DFT results

| Formula | Symmetry | experimental value | Functional | Calculated band gap [eV] |
|---|---|---|---|---|
| C8H24MnN2Se10Sn4 | I-4, tetragonal | - | HSE06 hybrid DFT | 2.12 |
| Mg6RhAg5 | Immm | - | r2SCAN meta-GGA | 0.00 |
| Li2USe3 | Cmmm, orthorhombic | - | HSE06 hybrid DFT | 2.41 |
| LaLuO2 | R-3m, rhombohedral | - | HSE06 hybrid DFT | 0.00 |
| Bi2Se2S | R-3m, rhombohedral | - | GW (G0W0 from r²SCAN) | 0.86 |
| BiMgO(AsO4) | P-1 | - | HSE06 hybrid DFT | 4.85 |
| K6FeF12 | R-3, rhombohedral | - | HSE06 hybrid DFT | 2.34 |
| RbGaBiH | P3m1, trigonal | - | HSE06 hybrid DFT | 0.36 |
| Sr2NBr | R-3m, rhombohedral | - | HSE06 hybrid DFT | 2.88 |
| BaAgPuSe3 | Cmcm, orthorhombic | - | HSE06 hybrid DFT | 1.48 |
| 24R-SiC | - | band gap 2.73 eV (24-layer polytype, optical) | HSE06 hybrid DFT | 2.61 |
| V3Fe8Al | P3m1 | - | r2SCAN meta-GGA | 0.00 |